DFT results

crystal; symmetry; system; functional; calculated smallest direct gap [eV]; experiment
MgZnO2; R-3m; (10-10) surface, 5.3 Å film; HSE06@PBE; 2.667; MgZnO2 (alloy, P63mc): band gap = 4.5 eV (film)